DFT results

Within PBEsol, AlH3 (R-3c) (at 20 GPa) is found to have a m_e* of 0.33 m_e.

Within PBEsol, monoclinic WHfZr4N6 (C2/m, monoclinic) is found to have a heat of formation of -1.3 eV per atom.

Within LDA, orthorhombic In3Sc5 (Cmmm, orthorhombic) is found to have a theoretical energy band gap of 0.0 eV.

rhombohedral Sb4Se3 (R-3m, rhombohedral) (-1.5% biaxial strain in the (0001) plane) was studied in rev-vdW-DF2, where its cell volume per atom equals 28 Å³/atom.

Within MACE-MPA-0 (machine-learned potential), trigonal AgCu4Ir (P3m1, trigonal) (remark: without LO-TO splitting) is found to have an ω_max(Γ) of 226 cm^-1.

orthorhombic WTaC2 (Imm2, orthorhombic) (on the lattice of TaWN2) was studied in PBEsol, where its Debye temperature from elastic constants equals 591.4 K.

Within GW (G0W0@PBE), orthorhombic GaIn3P4 (Amm2, orthorhombic) (+2.25% biaxial strain in the (001) plane) is found to have a theoretical energy band gap of 0.9 eV. In experiments on In0.75Ga0.25P (P63mc), the band gap is 1.6 eV (nanostructure, 10 K, photoluminescence assigned to band-to-band emission).

hexagonal VNb4C3 (P63/mmc, hexagonal) was studied in r2SCAN, where its heat of formation equals -0.5 eV per atom.

BaAg2SiS3Se (Cmm2) was studied in HSE06, where its theoretical minimum direct energy gap equals 1.816 eV and its directional harmonic mean hole mass ⟨1/m_h*⟩⁻¹ equals 0.505 m_e.

Ge2Si7C (R3m) was studied in HSE06 (remark: doubtful: it includes the strain energy of another functional's geometry), where its heat of formation equals 0.2 eV per atom.

orthorhombic TaLu2ScO7 (Cmcm, orthorhombic) was studied in r2SCAN, where its directional harmonic mean hole mass ⟨1/m_h*⟩⁻¹ equals 1.735 m_e.

Within PBEsol, cubic InNiIrMg (F-43m, cubic) is found to have a bulk modulus K of 151 GPa.

Within rVV10, monoclinic C14H24Sn2 (C2/m, monoclinic) (remark: doubtful: two programs disagree under rVV10) is found to have a m_e* of 2.21 m_e.

Within SCAN, rhombohedral KClF6 (R-3m, rhombohedral) (remark: doubtful: it includes the strain energy of another functional's geometry) is found to have a heat of formation of -1.3 eV per atom.

trigonal Mo3Ta4Nb2 (P-3m1, trigonal) was studied in PBEsol, where its heat of formation equals -0.1 eV per atom.

Within PET-MAD-S 1.6 (machine-learned potential), rhombohedral Mg5SSeTe3 (R3m, rhombohedral) is found to have a bulk modulus K of 41 GPa.

monoclinic Zr2Y2Se3S3 (Pm, monoclinic) was studied in LDA (remark: doubtful: it includes the strain energy of another functional's geometry), where its heat of formation equals -1.7 eV per atom.

Within WC, UPt (Cmcm) (+2.4% biaxial strain in the (001) plane) (remark: doubtful: a label or description may not fit the structure that was computed) is found to have a net magnetization of 0.5 μ_B/atom. In the lab, unstrained UPt (CrB type, Cmcm) shows a saturation moment per atom of 0.1 μB (approximate, magnetization).

tetragonal Cu2CeSi2 (I4/mmm, tetragonal) (at 12 GPa) was studied in MACE-MPA-0 (machine-learned potential) (remark: without LO-TO splitting), where its ω_max(Γ) equals 486 cm^-1.

gamma-InSe (R3m, rhombohedral) was studied in GW (G0W0@HSE06), where its theoretical energy band gap equals 1.5 eV. Measurements on it find a band gap of 1.26 eV (γ, single crystal, 300 K, direct).

Within PBEsol, monoclinic Pd2Ba3P4 (C2/m, monoclinic) is found to have a polycrystalline shear modulus in the Voigt-Reuss-Hill approximation of 38.98 GPa, a Hill Young's modulus E_H of 99.43 GPa, a Voigt-Reuss-Hill Poisson ratio ν_VRH of 0.275, an aggregate compressional wave velocity V_P of 4.584 km/s, a transverse sound velocity v_t of the polycrystalline aggregate of 2.552 km/s and a Debye temperature from elastic constants of 297.2 K.

Within r2SCANh, monoclinic PuRb2O2Cl4 (C2/m, monoclinic) is found to have a net magnetization of 0.2 μ_B/atom.

Within PBEsol, orthorhombic BiGa2Sr2 (Cmmm, orthorhombic) (+3% biaxial strain in the (001) plane, other dimensions held) is found to have a near-Fermi-level density of states (DOS, window half-width ≈ 0.2 eV) of 0.619 states/eV per atom, an E_strained − E_unstrained of 15.02 meV/atom and an avg. in-plane stress (+ = tension) of 2.546 GPa.

Within r2SCAN, monoclinic W2Ta5 (C2/m, monoclinic) (-1% biaxial strain in the (001) plane) is found to have a near-Fermi-level density of states (DOS, window half-width ≈ 0.2 eV) of 0.870 states/eV per atom, an E_strained − E_unstrained of 4.136 meV/atom and an avg. in-plane stress (+ = tension) of -3.822 GPa.

Hf2TiGeO8 (Cmmm) was studied in SG4, where its bulk modulus K equals 228 GPa.

Within PBEsol, monoclinic Pt3ZrGe4 (Pm, monoclinic) is found to have a cell volume per atom of 17 Å³/atom.

NiPtSi4 (P21212) was studied in TM, where its near-Fermi-level density of states (DOS, window half-width ≈ 0.4 eV) equals 0.334 states/eV per atom.

Within r2SCAN+D3(BJ), triclinic C3H3N3S3 (P-1, triclinic) (at 2 GPa) is found to have a distance from hydrogen to the furthest atom in its first coordination sphere of 1.034 angstrom and a relative volume change of -10.11 %.

Within PET-OMAD-S (machine-learned potential), tetragonal Ga2Cu3Sb (P4/mmm, tetragonal) (remark: doubtful: it relaxed to a cell whose proportions differ from the given one's by over 8%) is found to have a cell volume per atom of 15 Å³/atom.

Within HSE06, Al7Sb5As2 (R3m) (+2% biaxial strain in the (0001) plane, other dimensions held) is found to have a theoretical minimum direct energy gap of 1.015 eV.

Within SCAN+rVV10, NbPt3Se6Te2 (P3m1) is found to have a heat of formation of -0.6 eV per atom.

rhombohedral Ni5PdTe6Se2 (R3m, rhombohedral) (at 1 GPa) was studied in r2SCAN, where its relative volume change equals -1.120 %.